| Formula | Symmetry | Case | measured | Functional | Remark | Result |
|---|---|---|---|---|---|---|
| TiNiCd | P-62m, no. 189 | V(Ni)^{0} (next to 3 Cd, 2 Ni and 6 Ti), 27-atom cell | - | GGA-PBEsol | - | mean outward NN displacement Δr around the defect 0.045 Å; largest displacement of a host atom 0.183 Å |
| NbWS2Se2 | P3m1, no. 156 | - | - | vdW-DF-cx | - | average DOS within approximately ±0.4 eV of the Fermi level 0.390 states/eV per atom |
| (010) ordered PbS0.6Se0.4 surface | Immm, no. 71 | 6.1 Å film | - | GGA-PBE | - | conduction band minimum below the vacuum level 3.02 eV |
| epsilon-tantalum(III) nitride | P-62m, no. 189 | - | - | DFT-LDA | - | average DOS within approximately ±0.2 eV of the Fermi level 0.096 states/eV per atom |
| rock salt zirconium(IV) carbide | Fm-3m, no. 225 | V(Zr)^{0}, 54-atom cell, Zr-rich | - | r²SCAN | - | defect formation energy 9.75 eV |
| ordered Si0.5Ge0.375Sn0.125 | P3m1, no. 156 | V(Si)^{0} (next to 1 Si and 3 Sn), 32-atom cell | - | GGA-PBEsol | - | mean outward NN displacement Δr around the defect -0.321 Å; largest displacement of a host atom 0.424 Å |
| monoclinic zirconium(IV) oxide | - | - | smallest direct gap = 5.3 eV (monoclinic, electron energy loss spectroscopy) | PBE0@PBE | - | calculated min. direct gap 6.449 eV |
| In3Ga2P2As3 | R3m, no. 160 | - | - | r2SCAN+D4 | doubtful: it includes the strain energy of another functional's geometry | formation energy per atom -0.36 eV atom⁻¹ |